{"compound": "rock-salt GaTe", "method": "PET-OMat-S (machine-learned potential)", "remark": "without LO-TO splitting", "ω_max(Γ) [cm-1]": 69, "measured": "GaTe (C2/m): highest zone-centre phonon 284 cm⁻¹ (Raman scattering)"}
{"compound": "BaCu3O5Sr", "space_group": "Amm2", "system": "-1% equibiaxial strain in (001)", "method": "GGA-PBEsol", "remark": "without LO-TO splitting", "ω_max(Γ) [cm-1]": 586}
{"compound": "COTa4", "space_group": "C2/m", "method": "GGA-PBEsol", "remark": "without LO-TO splitting", "ω_max(Γ) [cm-1]": 671}
{"compound": "AlBaGaPo4", "space_group": "I222", "method": "GGA-PBEsol", "remark": "without LO-TO splitting", "ω_max(Γ) [cm-1]": 279}
{"compound": "Ba2CrO6Sb", "space_group": "Fm-3m", "method": "r²SCAN", "remark": "without LO-TO splitting", "ω_max(Γ) [cm-1]": 743}
{"compound": "GeSn2", "space_group": "P3m1", "system": "+4.5% strain applied along the [0001] axis", "method": "GFN1-xTB (tight binding)", "remark": "without LO-TO splitting", "ω_max(Γ) [cm-1]": 220}
{"compound": "Al7As2P5", "space_group": "R3m", "method": "GGA-PBEsol", "remark": "without LO-TO splitting", "ω_max(Γ) [cm-1]": 470}
{"compound": "AgCu", "space_group": "P-6m2", "system": "with the lattice vectors of PdAg", "method": "SevenNet-0 (machine-learned potential)", "remark": "without LO-TO splitting", "ω_max(Γ) [cm-1]": 157}
{"compound": "K3Cu3P2", "space_group": "R-3m", "system": "at 2 GPa", "method": "GGA-PBEsol", "remark": "without LO-TO splitting", "ω_max(Γ) [cm-1]": 391}
{"compound": "Cu5Ni", "space_group": "P4/mmm", "method": "GGA-PBEsol", "remark": "without LO-TO splitting", "ω_max(Γ) [cm-1]": 277}
{"compound": "Li2Pd3Zn", "space_group": "P4/mmm", "method": "r²SCAN", "remark": "without LO-TO splitting", "ω_max(Γ) [cm-1]": 438}
{"compound": "B2BaLuO6", "space_group": "R-3", "method": "SevenNet-0 (machine-learned potential)", "remark": "without LO-TO splitting", "ω_max(Γ) [cm-1]": 1068}
{"compound": "CuInSb", "space_group": "P3m1", "method": "GGA-PBEsol", "remark": "without LO-TO splitting", "ω_max(Γ) [cm-1]": 179}
{"compound": "AlGaInN3", "space_group": "P63mc", "method": "r²SCAN", "remark": "without LO-TO splitting", "ω_max(Γ) [cm-1]": 799}
{"compound": "B2C8HgN8", "space_group": "P-3m1", "system": "+3% biaxial strain parallel to (0001), zero out-of-plane strain", "method": "rVV10", "remark": "without LO-TO splitting", "ω_max(Γ) [cm-1]": 2252}
{"compound": "Ni2AuIn", "space_group": "P4/mmm", "method": "GGA-PBEsol", "remark": "without LO-TO splitting", "ω_max(Γ) [cm-1]": 227}
{"compound": "C6PbSi5", "space_group": "C222", "method": "r²SCAN", "remark": "without LO-TO splitting", "ω_max(Γ) [cm-1]": 837}
{"compound": "Co2Cu2NiPt", "space_group": "P4/mmm", "method": "r²SCAN", "remark": "without LO-TO splitting", "ω_max(Γ) [cm-1]": 273}
{"compound": "Cu2ZnIn2Se5", "space_group": "Cm", "method": "MACE-MPA-0+D3(BJ) (machine-learned potential)", "remark": "without LO-TO splitting", "ω_max(Γ) [cm-1]": 231}
{"compound": "InO12Sc6Y", "space_group": "R-3", "method": "MACE-MPA-0 (machine-learned potential)", "remark": "without LO-TO splitting", "ω_max(Γ) [cm-1]": 608}
{"compound": "CaCoCuLa", "space_group": "Amm2", "system": "with the lattice vectors of CaLaIrCu", "method": "r²SCAN", "remark": "without LO-TO splitting", "ω_max(Γ) [cm-1]": 175}
{"compound": "NbO10TaV2", "space_group": "Amm2", "method": "PET-OMat-S (machine-learned potential)", "remark": "without LO-TO splitting", "ω_max(Γ) [cm-1]": 960}
{"compound": "GaAl6P4As3", "space_group": "R3m", "system": "+2% biaxial strain in the (11-20) plane, other dimensions held", "method": "r²SCAN", "remark": "without LO-TO splitting", "ω_max(Γ) [cm-1]": 450}
{"compound": "BaMnO6W", "space_group": "P312", "system": "-1% strain applied along the [11-20] axis", "method": "HSE", "remark": "without LO-TO splitting", "ω_max(Γ) [cm-1]": 824}
{"compound": "AuBiPb", "space_group": "P3m1", "system": "with the lattice vectors of AuSnBi", "method": "PET-OMat-S (machine-learned potential)", "remark": "without LO-TO splitting", "ω_max(Γ) [cm-1]": 121}
{"compound": "BeGe2MgP4", "space_group": "I-4", "system": "+2% biaxial strain parallel to (110), zero out-of-plane strain", "method": "HSE", "remark": "without LO-TO splitting", "ω_max(Γ) [cm-1]": 501}
{"compound": "Co2MnSn", "space_group": "Fm-3m", "system": "+3% strain applied along the [110] axis", "method": "HSE", "remark": "doubtful; without LO-TO splitting", "ω_max(Γ) [cm-1]": 230}
{"compound": "GeSi7C2", "space_group": "R3m", "method": "HSE", "remark": "without LO-TO splitting", "ω_max(Γ) [cm-1]": 773}
{"compound": "Hf2N2Se", "space_group": "P63/mmc", "system": "+1.5% biaxial strain parallel to (0001), zero out-of-plane strain", "method": "GGA-PBEsol", "remark": "without LO-TO splitting", "ω_max(Γ) [cm-1]": 626}
{"compound": "CsPbBr3", "space_group": "Cmcm", "method": "GGA-PBEsol", "remark": "without LO-TO splitting", "ω_max(Γ) [cm-1]": 144}
{"compound": "CuFeNi2", "space_group": "P4/mmm", "method": "GGA-PBEsol", "remark": "without LO-TO splitting", "ω_max(Γ) [cm-1]": 299}
{"compound": "Mo2N5TaW2", "space_group": "P3m1", "method": "MACE-MPA-0 (machine-learned potential)", "remark": "without LO-TO splitting", "ω_max(Γ) [cm-1]": 556}